| formula | space group | case | theory | remark | highest zone-center phonon frequency [cm⁻¹] | measured |
|---|---|---|---|---|---|---|
| Zr2N2O | C2/m | - | PBEsol | without LO-TO splitting | 675 | - |
| L12 Pt3Ag | - | +0.8% strain applied along the [001] axis | PBEsol | without LO-TO splitting | 205 | - |
| RbLiS | F-43m | - | PET-MAD-S 1.6 (machine-learned potential) | without LO-TO splitting | 189 | - |
| Cr2Ir | Fd-3m | - | PET-OMat-S (machine-learned potential) | without LO-TO splitting | 291 | - |
| aluminum niobate | I4_1md | - | r2SCAN | without LO-TO splitting | 867 | - |
| Tl2BaSn2Te4 | C2/m | +1.5% strain applied along the [010] axis | PBEsol | without LO-TO splitting | 144 | - |
| CrB | Cmcm | - | r2SCAN | without LO-TO splitting | 836 | - |
| Ag3H2F | Immm | 1.5 GPa | r2SCAN | without LO-TO splitting | 837 | - |
| GaAlAsSb | Pmc21 | - | r2SCAN | without LO-TO splitting | 352 | - |
| Be4SeTe3 | P-4m2 | 4 GPa | LDA | without LO-TO splitting | 600 | - |
| LaCo2B2 | I4/mmm | -3% (001) biaxial strain | HSE06 | without LO-TO splitting | 653 | - |
| ZrPt2S3Se3 | P3m1 | - | r²SCAN+D3(BJ) | without LO-TO splitting | 330 | - |
| SnSi3 | Cm | -1.5% biaxial strain in the (001) plane | SevenNet-0 (machine-learned potential) | without LO-TO splitting | 435 | - |
| TaNb5As2P4 | Imm2 | - | PET-OMAD-S (machine-learned potential) | without LO-TO splitting | 379 | - |
| NaAgS | P-6m2 | - | PBEsol | without LO-TO splitting | 224 | - |
| periclase (magnesium oxide) | - | +0.8% strain applied along the [110] axis | PBEsol | without LO-TO splitting | 396 | unstrained MgO (rocksalt, Fm-3m): highest zone-centre phonon 401 cm⁻¹ (powder, IR absorption) |